Simulation summary

Formula	Symmetry	Theory	Remark	Result	expt.
rocksalt cadmium oxide	-	PBEsol	the same as without the splitting, since it is a metal in PBEsol	highest phonon at Γ with LO-TO splitting 253 cm⁻¹	zone-centre LO phonon 527 cm⁻¹ (cubic)
RbAg2SbS4	P3_221	vdW-DF3-opt2	-	lattice constant a 6.629 Å; lattice constant c 16.631 Å	a = 6.63, c = 16.7 Å (crystal structure determination)